{"formula": "cubic La1 Mn7 O12", "sg": "Im-3", "xc": "PET-OMat-S (machine-learned potential)", "volume [Å³/atom]": 10.9}
{"formula": "Al3TeSe2", "sg": "C2/m", "xc": "HSE06+D3", "volume [Å³/atom]": 27.9}
{"formula": "tetragonal Pd1 Sb3 Sc2", "sg": "P-4m2", "xc": "GGA-PBEsol", "volume [Å³/atom]": 22.0}
{"formula": "monoclinic ordered MgGe0.5Sn1.5O3", "sg": "Cm", "xc": "r²SCAN", "volume [Å³/atom]": 17.2}
{"formula": "RuPd3Ge2Si2", "sg": "P4mm", "case": "-0.75% biaxial strain in the (001) plane", "xc": "MACE-MPA-0 (machine-learned potential)", "volume [Å³/atom]": 14.7}
{"formula": "orthorhombic C1 Si2 Sn1", "sg": "Pmm2", "case": "external pressure of 1.5 GPa", "xc": "GGA-PBEsol", "volume [Å³/atom]": 16.5}
{"formula": "Nb3ZrBi2P2", "sg": "P3m1", "xc": "HSE", "volume [Å³/atom]": 19.8}
{"formula": "CaF2-type platinum dialuminide", "xc": "BEEF-vdW", "volume [Å³/atom]": 17.6, "experiment": "volume 17.20 Å³/atom (diffraction)"}